RhZn₁₃ [#12] was studied in HSE06 hybrid DFT, where its average volume per atom equals 14.8 Å³ per atom.
Ag₃AuSe₂ [#155] was studied in SevenNet-l3i5 (machine-learned potential), where its lowest zone-center optical phonon frequency (negative if imaginary) equals 32.85 cm^-1.
NbAlRu [#51] was studied in r2SCAN meta-GGA, where its E_form equals -0.35 eV atom⁻¹.
Nb₃Se [#223] (lattice fixed to that of Nb₃Te) was studied in HSE06 hybrid DFT, where its calculated energy band gap equals 0.00 eV.
Ag₂O [#166] ((0001) biaxial strain, ε = +1.2%) was studied in DFT (PBEsol), where its average volume per atom equals 13.8 Å³ per atom. Measurements on unstrained Ag2O (Pn-3m) find a volume of 17.50 Å³/atom (diffraction).
Within PET-OMat-S (machine-learned potential), FeRhNi₄ [#38] (remark: without LO-TO splitting) is found to have a highest phonon wavenumber at q = 0 (without LO–TO splitting) of 278 cm^-1.
Au₃NbTe₄ [#46] was studied in r2SCAN meta-GGA, where its crystal density equals 8.747 g/cc, its ⟨d_NN⟩ equals 2.711 Å, its unit cell dimension a equals 8.266 Å, its b equals 8.430 Å and its lattice parameter c equals 13.01 Å.
Within DFT (PBEsol), Pt₂Cu₄Al [#12] is found to have an average volume per atom of 12.9 Å³ per atom.
Within HSE06 hybrid DFT, Mg3Au4Ga [P4/mmm] is found to have an E_form of -0.48 eV atom⁻¹.
Within r2SCAN meta-GGA, GdCdAsO [P4/nmm] is found to have a calculated energy band gap of 1.20 eV.
V₆PdPt [#200] was studied in DFT (PBEsol), where its density of states within about 0.2 eV of the Fermi energy equals 1.470 states/eV per atom.
Within vdW-DF2, Sc₅PdGa₄ [#123] is found to have a density of states within about 0.2 eV of the Fermi energy of 0.534 states/eV per atom.
InSc₂Al₄N₇ [#160] ((0001) biaxial strain, ε = -2%) was studied in r2SCAN meta-GGA, where its lattice strain Δd/d_0 of the (0001) planes equals 0.948 %.
MnNi5Pd2 [I4/mmm] was studied in PET-OMat-S (machine-learned potential) (remark: without LO-TO splitting), where its highest phonon wavenumber at q = 0 (without LO–TO splitting) equals 274 cm^-1.
ZnIn₂Se₄ [#111] was studied in mTASK, where its hole effective mass (harmonic mean over directions) equals 0.409 m0.
NaBaTiBiO₆ [#216] ((001) biaxial strain, ε = +0.5%) was studied in SCAN+rVV10, where its strain energy equals 0.530 meV per atom and its mean biaxial stress (tension positive) equals 1.745 GPa.
TiNi₆Ge [#123] was studied in r2SCAN meta-GGA, where its E_form equals -0.35 eV atom⁻¹.
Fe₄IrRhSi₂ [#115] was studied in DFT (PBEsol) (remark: doubtful), where its magnetocrystalline anisotropy energy (positive for an easy axis) equals 0.017 meV per atom and its K_u equals 0.230 MJ/m³.
ZrScB₄ [#191] was studied in RPA@r2SCAN, where its E_form equals -0.97 eV atom⁻¹.
CB₄Cl₆O [#160] (shear strain of +3% between the [0001] and [112̄0] directions) was studied in PET-OMAD-S+D3(BJ) (machine-learned potential), where its strain energy equals 0.099 meV per atom and its shear stress σ_s equals 0.068 GPa.
Within PET-OMat-S (machine-learned potential), Cd₂HgSnTe₄ [#1] (remark: without LO-TO splitting) is found to have a highest phonon wavenumber at q = 0 (without LO–TO splitting) of 142 cm^-1.
Mg₃LaSc₂ [#123] was studied in HSE06 hybrid DFT, where its E_form equals -0.06 eV atom⁻¹.
Zn₃CdHfO₆ [#160] was studied in MACE-MPA-0 (machine-learned potential), where its E_form equals -1.76 eV atom⁻¹.
SrTaNO₂ [#46] was studied in SCAN+rVV10, where its average electron effective mass equals 0.47 m0.